First-principles data

formula & space group & case & method & remark & result & expt. \\
\hline
orthorhombic SrLiSb & Pnma & - & r2SCAN meta-GGA & - & bulk elastic modulus 36 GPa & - \\
Ag2CuAsSe4 & I-4 & - & HSE06 hybrid DFT & - & computed band gap 0.41 eV & - \\
tetragonal SnHgTl$_2$Te$_4$ & I$\bar{4}$2m & - & HSE06 hybrid DFT & - & computed direct band gap 0.81 eV & - \\
orthorhombic BaO$_3$ & Aea2 & - & an optimally tuned hybrid (PBE-based, with a spin-orbit correction) & - & computed optimally tuned hybrid-functional separation between the lowest direct gap and the fundamental gap 0.00 eV & - \\
(120) orthorhombic AlHoO$_3$ surface & Pnma & - & r2SCAN meta-GGA & - & surface energy σ 1.90 J m⁻² & - \\
monoclinic V$_3$RbO$_8$ & P2$_1$/m & - & r2SCAN meta-GGA & - & average volume per atom 13.8 Å^3/atom & - \\
monoclinic SbSe$_2$ & C2/m & - & MPB, on r2SCAN+rVV10 with the gap of HSE06 & the shortest wavelength that was tried & shortest anomalous-dispersion wavelength λ$_{min}$ of a waveguide 1160 nm & - \\
(01$\bar{1}$5) rhombohedral ordered Hg$_{0.5}$Zn$_{0.5}$S surface & R3m & - & r2SCAN meta-GGA & may be polar & surface energy σ 0.43 J m⁻² & - \\
(100) orthorhombic Cd$_2$Na$_3$Cl$_7$ surface & Cmc2$_1$ & - & r2SCAN meta-GGA & - & surface energy σ 0.18 J m⁻² & - \\
rhombohedral AlGeP & R3m & temperature: 300 & HSE06 hybrid DFT & - & κ$_L$ along c at 300 K (HSE06, phonon BTE) 28.21 W/m·K & - \\
hexagonal Rh$_6$LaSi$_4$ & P$\bar{6}$m2 & - & DFT (PBEsol) & - & phonon-limited resistivity along the most conductive direction at 300 K 17.81 μΩ-cm; maximum-to-minimum directional resistivity ratio 1.36; ρ$_{ph}$(77 K) from Ziman's resistivity formula 2.70 μΩ-cm; phonon-limited TCR at 300 K 0.383 % per K; τ$_{Drude}$(300 K) 20.2 fs; Drude plasma frequency ω$_p$ from PBEsol 3.34 eV & - \\
hcp Co & - & - & r2SCAN meta-GGA & - & average volume per atom 10.6 Å^3/atom & volume = 11.07 Å³/atom (diffraction) \\
Ba2GdCu3O6 & P4/mmm & - & Boltzmann equation in r2SCAN+U & - & coherence fraction κ$_C$/κ$_L$ at 300 K (r2SCAN+U, BTE) 7.32 %; mean relative phonon linewidth at 300 K (r2SCAN+U) 3.2 % & - \\
Er2Be2SiO7 & P-421m & - & r2SCANh & - & ε$_s$ 10.5 & - \\
tetragonal Au$_2$BaSe$_2$ & I4$_1$/amd & - & HSE06 hybrid DFT & - & net magnetization 0.00 μB/atom & - \\
monoclinic LiVHAs$_2$O$_8$ & Pc & - & r2SCAN+U & - & net magnetization 0.08 μB/atom & - \\
HfTaSe4 & C2/m & - & r2SCAN+rVV10 & - & shear modulus μ 28 GPa; Young's modulus of elasticity 69 GPa & - \\
(101) orthorhombic HgY$_3$S surface & Pnma & - & r2SCAN meta-GGA & - & E$_{vac}$ − E$_F$ 3.15 eV & - \\
monoclinic V$_2$CrS$_4$ & C2/m & - & revTPSS & - & largest site-resolved magnetic moment 2.39 Bohr magnetons; magnetisation μ$_{0M}$ 0.00 T; magnitude of the spin polarisation P at the Fermi energy 0.00 %; energy gain of the FM state over the most stable alternative spin configuration -46 meV per magnetic atom & - \\
hexagonal PbTh$_2$C & P6$_3$/mmc & - & r2SCAN meta-GGA & - & density 11.06 g/cm³; decomposition energy ΔE$_d$ (compound minus competing phases) 15 meV per atom; cohesive energy of the solid 6.06 eV per atom; density of states at the Fermi energy 0.53 per eV per atom & - \\
(100) orthorhombic Ga$_9$Ag$_2$Mg$_3$ surface & Immm & - & r2SCAN meta-GGA & - & surface energy σ 0.72 J m⁻² & - \\
monoclinic FeCu$_2$Na$_3$O$_6$ & C2/m & - & r2SCAN+U with independent particles and r2SCAN+U's gap, where absorption reaches 1 per μm & by direct transitions alone, 0.75 eV above the indirect gap & E(α = 1 μm⁻¹) 1.47 eV & - \\
cubic SnMnCo$_2$ & Fm$\bar{3}$m & - & r2SCAN+rVV10 & - & average volume per atom 13.0 Å^3/atom & volume = 13.57 Å³/atom (diffraction) \\
orthorhombic Ti$_2$ZrPb$_3$O$_9$ & Pmm2 & - & MPB, on r2SCAN with the gap of HSE06 & - & shortest anomalous-dispersion wavelength λ$_{min}$ of a waveguide 614 nm & - \\